DFT results

Task: estimate the G0W0 with spin-orbit coupling result for antifluorite Mg2Ge (space group Fm-3m).
Answer: computed band gap 0.7 eV
In the lab, it shows a band gap of 0.54 eV (polycrystal).

Q: What does r2SCAN+U give for CuBa2TeO6 (space group Cmc21)?
A: The computed least direct gap is 2.06 eV.

Task: estimate the r2SCANh result for magnesium tungsten oxide (MgWO4) (space group C2).
Answer: electronic permittivity 3.63, lowest optical vibration at Γ 66 cm⁻¹ and highest vibration at Γ, with the longitudinal shift 1057 cm⁻¹

Task: estimate the DFT (r2SCAN) result for the (10-1) surface of MgZr2N3 (space group C2/m).
Answer: work function 2.2 eV

Q: What does DFT (r2SCAN) give for the La3Ca2GeAs2N(0 1 1) surface (space group Cmcm)?
A: The work function is 2.5 eV.

Q: What does DFT (r2SCAN) give for beta-Pd2As?
A: The density is 10.18 g/cm³, the energy above competing phases is 14 meV/atom, the cohesive energy is 4.05 eV/atom and the states at Fermi level is 0.54 per eV per atom.
Experiment gives it a density of 10.44 g/cm³ (β, Fe2P type (C22), X-ray density).

Q: What does r2SCAN+U give for lithium cobalt aluminum oxide (LiCo4AlO8) (space group F-43m)?
A: The net moment is 0.0 μB/atom.

Task: estimate the DFT (r2SCAN) result for calcium yttrium silicide (Ca3YSi4) (space group Pmm2).
Answer: volume 23 Å³/atom

Task: estimate the DFT (r2SCAN) result for the Sr-Ga compound SrGa6 (space group P4/mmm).
Answer: volume 23 Å³/atom

Task: estimate the DFT (r2SCAN) result for SiPS (space group Pnma).
Answer: energy of formation -0.4 eV/atom

Task: estimate the r2SCAN+rVV10 result for K11InP4O16 (space group P1).
Answer: bulk modulus 39 GPa

Task: estimate the DFT (r2SCAN) result for molybdenum ruthenium iridium boride (MoRuIrB6) (space group Ama2).
Answer: reflectance at 58.4 nm by TDDFT 40.3 %, reflectance at 30.4 nm by TDDFT 1.56 %, depth of absorption at 58.4 nm by TDDFT 5.7 nm and depth of absorption at 30.4 nm by TDDFT 16.3 nm